DFT results

formula	space group	system	functional	remark	result	measured
corundum-type V<sub>2</sub>O<sub>3</sub>	R-3c, no. 167	-	DFT-PBEsol	doubtful	cell volume per atom 9 Å^3/atom	volume = 9.88 Å³/atom (diffraction)
trigonal W<sub>3</sub>VS<sub>6</sub>Se<sub>2</sub>	P3m1, no. 156	-	HSE03	-	maximum site-projected spin moment 1.022 μB	-
orthorhombic iron cobalt germanide FeCo<sub>3</sub>Ge	Cmcm, no. 63	at 2 GPa	DFT-r2SCAN	-	lattice parameter along the a axis 3.989 angstrom; lattice parameter b 14.24 angstrom; unit-cell edge length c 3.994 angstrom; mass density 8.938 g/cm^3; average nearest-neighbor distance 2.439 angstrom; shortest Ge–neighbor distance in the first coordination shell 2.444 angstrom	-
rhombohedral Nb-Co compound Nb<sub>6</sub>Co<sub>7</sub>	R-3m, no. 166	on the lattice of Nb6Pd7	DFT-PBEsol	-	mean density of states in a window of roughly ±0.4 eV centred on E<sub>F</sub> 1.415 states/eV per atom; electron spin polarization in an energy window around E<sub>F</sub> -10.71 %; maximum site-projected spin moment 1.447 μB	-